NbP2S8 (P-4n2): theory against experiment

Volume: calculated: r²SCAN 25.45 Å³/atom; HSE06 26.24 Å³/atom | measured: 23.78 Å³/atom (diffraction)